Simulation summary

crystal & space group & functional & result & lab value \\
\hline
molybdenum sulfide selenide & P$\bar{3}$m1 & HSE & computed least direct gap 2.04 eV; computed band gap with spin-orbit coupling 1.23 eV & MoSeS (P3m1): optical gap = 1.68 eV (film, 1 layer, photoluminescence) \\
CaYCuSe$_3$ & Cmcm & HSE & computed least direct gap 2.11 eV & - \\
BaMg$_8$Cd$_3$S$_{12}$ & P1 & r2SCANh & computed least direct gap 3.63 eV; computed band gap with spin-orbit coupling 3.54 eV; density 3.00 g/cm³; energy above competing phases 72 meV/atom & - \\
beta-gallium selenide & P6$_3$/mmc & HSE & computed least direct gap 1.88 eV & smallest direct gap = 1.97 eV (powder, diffuse reflectance) \\
Sn2O3 & R-3 & HSE & computed least direct gap 3.54 eV; computed band gap with spin-orbit coupling 3.52 eV; density 5.03 g/cm³; energy above competing phases 47 meV/atom & - \\
AgAuAl2O4 & P-6m2 & HSE & computed least direct gap 2.71 eV & - \\
zinc silicate phase IV & - & HSE & computed least direct gap 4.65 eV & Zn2SiO4 (willemite, R-3): band gap = 5.4 eV \\
3R-silver ferrite & - & r2SCANh & computed least direct gap 2.07 eV; density 6.58 g/cm³; energy above competing phases -16 meV/atom & optical gap = 1.82 eV (3-layer polytype, powder, diffuse reflectance), density = 6.39 g/cm³ (delafossite, single crystal, Berman balance in toluene) \\
antimony phosphate & P2$_1$/m & HSE & computed least direct gap 5.82 eV & - \\
CoSbSe & P2$_1$3 & HSE & computed least direct gap 1.33 eV; computed band gap with spin-orbit coupling 1.15 eV & - \\
strontium hexafluorosilicate & R$\bar{3}$m & HSE & computed least direct gap 10.19 eV; computed band gap with spin-orbit coupling 10.19 eV & - \\
SrAlSiN$_3$ & P2$_1$ & HSE & computed least direct gap 4.75 eV & - \\
BaSrO$_2$ & R$\bar{3}$m & HSE & computed least direct gap 4.00 eV & - \\
barium selenate & Pnma & HSE & computed least direct gap 6.20 eV & - \\
Y$_2$MnSbO$_7$ & Imma & HSE & computed least direct gap 2.22 eV & - \\
BaY$_2$Si$_2$O$_7$F$_2$ & P$\bar{1}$ & HSE & computed least direct gap 6.93 eV; computed band gap with spin-orbit coupling 6.93 eV & - \\